rhombohedral CsNbF$_{6}$ [No. 148]
functional: DFT-r2SCAN
theoretical band gap: 6.21 eV

La6O8(O2) [C2/m]
functional: DFT-HSE06
theoretical band gap: 5.14 eV

monoclinic Li$_{2}$MgHfO$_{4}$ [No. 13]
functional: DFT-HSE06
theoretical band gap: 6.55 eV

monoclinic Na$_{2}$Mo$_{3}$O$_{10}$ [No. 15]
functional: an optimally tuned hybrid with spin-orbit coupling
theoretical band gap: 5.51 eV

tetragonal Bi$_{2}$Be$_{2}$SiO$_{7}$ [No. 113]
functional: DD-RSH-CAM with spin-orbit coupling
theoretical band gap: 3.77 eV

monoclinic Sr$_{16}$AlHf$_{7}$O$_{32}$ [No. 6]
functional: PBE0
theoretical band gap: 2.56 eV

tetragonal Tl$_{2}$SiO$_{3}$ [No. 85]
functional: DFT-r2SCAN
theoretical band gap: 2.69 eV

tetragonal Co$_{2}$BeZn [No. 123], nonmagnetic calculation
functional: DFT-r2SCAN
theoretical band gap: 0.00 eV

LiBiO2(OH)2 [C2/c]
functional: DFT-HSE06
theoretical band gap: 3.07 eV

tetragonal ordered In$_{0.8}$Ga$_{0.2}$Sb$_{0.2}$As$_{0.8}$ [No. 82]
functional: DFT-HSE06
theoretical band gap: 0.41 eV

triclinic Ba$_{31}$CaTi$_{7}$SiN$_{32}$ [No. 1]
functional: r2SCANh
theoretical band gap: 1.66 eV

AgPN2 [I-42d]
functional: DFT-HSE06
theoretical band gap: 3.37 eV

rhombohedral B$_{15}$PN$_{16}$ [No. 160]
functional: HSE06+D3
theoretical band gap: 3.94 eV

BaWS4 [I41/a]
functional: HSE06+D3
theoretical band gap: 2.23 eV

rhombohedral ordered Mg$_{1.5}$Cd$_{0.5}$OF$_{3}$ [No. 148]
functional: DFT-HSE06
theoretical band gap: 4.97 eV

cubic SnI$_{4}$ [No. 205]
functional: HSE06+D3
theoretical band gap: 2.77 eV
experiment: SnI4 (Pa-3): optical gap = 2.6 eV (film, UV-vis absorption)